## PVO4 (I-4)
PBE results
volume per atom: 17.4 Å³ per atom
experimental value: PVO4 (Cmcm): volume 10.65 Å³/atom (diffraction)

## Zr<sub>2</sub>TiSe<sub>6</sub> (C2/m), lanthanum at the zirconium position (La<sub>Zr</sub>), 1 in 6
r2SCAN+D3(BJ) results
substitution energy: 0.43 eV

## TiO<sub>2</sub> (P3<sub>1</sub>21)
PBE results
mass density: 2.205 g/cm³
mean nearest-neighbour distance: 1.818 Å
length of lattice vector a: 5.745 Å
unit-cell parameter c: 6.312 Å
average distance from Ti to its 4 nearest neighbors: 1.818 Å
experimental value: TiO2 (rutile, P42/mnm): density 4260 kg/m³, or 4.26 g/cm³ (298 K)

## LaIn<sub>3</sub> (Pm-3m), neutral lanthanum-on-indium antisite (La<sub>In</sub>), 32-atom cell, La-rich
PBE results
formation energy E<sub>f</sub>: -0.20 eV

## CaZn<sub>2</sub>Pd<sub>3</sub> (P6/mmm)
PBE results
formation enthalpy: -0.62 eV/atom

## tetragonal BaO<sub>2</sub>, potassium at the barium position (K<sub>Ba</sub>), 1 in 8
PBEsol results
total spin moment per cell: 0.967 Bohr magnetons
largest local spin magnetic moment μ<sub>spin</sub>: 0.067 Bohr magnetons

## PdSi (P2<sub>1</sub>3)
PBE results
volume per atom: 14.6 Å³ per atom
experimental value: PdSi (Pnma): volume 14.51 Å³/atom (diffraction)

## GaAlN2 (Pmc21), (010) surface, 5.4 Å film
PBE0@PBE results
electron affinity: 2.76 eV

## hexagonal Na3Sb (P63/mmc)
LDA results
remark: doubtful: it includes the strain energy of another functional's geometry
formation enthalpy: -0.45 eV/atom
experimental value: formation enthalpy -197.6 kJ/mol

## Mo2GeSi3 (Amm2), (010) surface, 9.1 Å film
PBEsol results
mean nearest-neighbour distance: 2.540 Å
film thickness t from the outermost nuclear positions: 7.163 Å
shortest interatomic distance: 2.495 Å

## Sn<sub>3</sub>PtTe<sub>8</sub> (10-10) surface (P-3m1), 11.1 Å film
PBEsol results
work function: 4.94 eV

## TiN (001) surface, 6.3 Å film
PBE results
density of states within about 0.2 eV of the Fermi energy: 0.399 states/eV per atom

## Co3Ni2Si10 (C2/m), (001) surface, 8.0 Å film
r2SCAN results
remark: doubtful: it includes the strain energy of another functional's geometry
E<sub>surf</sub>: 2.01 J/m2

## wurtzite CdS (P63mc)
LDA results
computed VBM–CBM gap: 0.93 eV
experimental value: band gap 2.4 eV (295 K)

## InGaAlP<sub>3</sub> (Imm2), neutral missing indium atom (V<sub>In</sub>), 30-atom cell
PBEsol results
average displacement of first-nearest-neighbor atoms away from the defect site: -0.354 Å
maximum host-atom displacement: 0.437 Å

## MoVS<sub>2</sub>Te<sub>2</sub> (P-6m2)
AM05 results
density of states within about 0.4 eV of the Fermi energy: 0.486 states/eV per atom
spin polarization near E<sub>F</sub>: -18.89 %
largest local spin magnetic moment μ<sub>spin</sub>: 0.691 Bohr magnetons

## hexagonal TaB<sub>2</sub>, neutral hydrogen in an interstitial position (H<sub>i</sub>), 24-atom cell, Ta-rich
PBEsol results
formation energy E<sub>f</sub>: 2.44 eV

## SnGeO<sub>4</sub> (P2/c), neutral missing germanium atom (V<sub>Ge</sub>), 24-atom cell
r2SCAN results
remark: doubtful
largest local spin magnetic moment μ<sub>spin</sub>: 0.764 Bohr magnetons

## TaNbN<sub>2</sub> (11-20) surface (P-6m2), 8.9 Å film
PBE results
mean nearest-neighbour distance: 2.117 Å
film thickness t from the outermost nuclear positions: 7.419 Å
shortest interatomic distance: 2.012 Å

## LiZn<sub>3</sub> (P6<sub>3</sub>/mmc), neutral zinc-on-lithium antisite (Zn<sub>Li</sub>), 24-atom cell
PBEsol results
remark: doubtful
density of states within about 0.4 eV of the Fermi energy: 0.204 states/eV per atom

## Fe2AsCl (P4mm)
rev-vdW-DF2 results
volume per atom: 17.7 Å³ per atom

## Sn<sub>2</sub>STe (Cm)
r2SCAN results
remark: doubtful: it includes the strain energy of another functional's geometry
formation enthalpy: -0.30 eV/atom

## rutile HfO<sub>2</sub> (001) surface, 4.8 Å film
PBEsol results
mean nearest-neighbour distance: 1.983 Å
film thickness t from the outermost nuclear positions: 3.067 Å
shortest interatomic distance: 1.964 Å

## LaScNb<sub>2</sub>O<sub>8</sub> (Cm)
PBEsol results
remark: doubtful
hole eff. mass (directional harmonic avg.): 5.491 m_0